Calculated properties

## tetragonal cesium manganese arsenide (CsMnAs) (space group P4/nmm), Al incorporated on the Mn sublattice, 1 in 8
GGA-PBEsol results
highest spin moment of any atom: 3.500 μ_B

## tetragonal titanium tantalum niobium nitride (TiTaNb2N4) (space group P4mm), (110) face, 4.3 Å film
r²SCAN results
surface formation energy: 1.38 J/m^2

## tetragonal Ti2Ni2Cu2InAl (space group P-4m2), W incorporated on the Ti sublattice (14-fold site), 1 in 8
r²SCAN results
energy of substitution: 2.00 eV

## monoclinic BaBiO3 (space group C2/m), C substituting for O (3-fold site), 16.7% C
r²SCAN results
a-axis lattice constant: 10.66 Å
b-axis length: 6.161 Å
mean dopant-site bond length (CN = 2): 2.204 Å
ΔV_atom/V_atom: 0.300 %

## tetragonal Sc-Ru-Rh compound Sc5Ru4Rh (space group P4/mmm), (110) face, 9.0 Å film
GGA-PBEsol results
electron work function: 4.08 eV

## monoclinic BiS2 (bismuth disulfide) (space group C2/m), Sb incorporated on the Bi sublattice (site 1 of 2), 1 in 12
GW (G₀W₀@PBEsol) results
calculated largest gap near EF: 1.403 eV
calculated E_LUMO − E_HOMO: 1.403 eV
lab value: undoped BiS2 (C2/m): optical gap 1.1 eV (at an unstated temperature, by UV-Vis-NIR spectroscopy)

## beta-InSe (space group P63/mmc), Al substituting for Se, 1 in 16
optB86b-vdW results
remark: doubtful: the moment doesn't fit the electron count, so bands are partly filled on this k-mesh
net μ_spin per cell: 0.676 μ_B
highest spin moment of any atom: 0.059 μ_B

## trigonal Ag-Zn-Al compound Ag3ZnAl6 (space group P-3m1), (10-10) face, 5.1 Å film
r²SCAN results
D(E) averaged from about 0.2 eV below to about 0.2 eV above EF: 0.322 states/eV per atom

## ZrTiSi, (001) film, about 7 Å thick (on the ordered crystal's own axes), with Nb for the outermost Zr
HSE results
calculated electronic band gap: 0.00 eV

## Pd-Cu compound Pd8Cu, (110) film, about 12 Å thick ({100} on the underlying cubic axes)
DFT-LDA results
D(E) averaged from about 0.2 eV below to about 0.2 eV above EF: 1.659 states/eV per atom

## monoclinic Sc6GeTe5 (space group C2/m), (010) face, 18.3 Å film
r²SCAN results
mean nearest-neighbour distance: 2.760 Å
separation of the film's two opposite outermost atomic planes: 16.86 Å
separation of the closest pair of atoms: 2.578 Å

## Sr2Au4Ge3Sb (space group C222), La substituting for Sr, 1 in 6
r2SCAN+SOC results
D(E) averaged from about 0.4 eV below to about 0.4 eV above EF: 0.353 states/eV per atom